DFT results

crystal, space group, system, functional, result, observed
Al4InN2P3, "R3m, rhombohedral", -, evGW0@r2SCAN, computed lowest direct bandgap 0.939 eV, -
Ag2MgC2O6, R-3, on the lattice of Na2MgC2O6, HSE06@PBE, computed lowest direct bandgap 3.599 eV, -
C2HgN2Te2, "C2/m, monoclinic", -, DD-PBE0, computed lowest direct bandgap 2.898 eV, -
SSn, "P21/m, monoclinic", -, HSE06, computed lowest direct bandgap 1.430 eV; mh* (harmonic average over directions) 0.188 m0, "SSn (alpha-SSn, orthorhombic Pnma): smallest direct gap 1.3 eV (single crystal, 300 K, spectroscopic ellipsometry); SSn (orthorhombic, Pnma): hole mass 0.95 m_e (density-of-states)"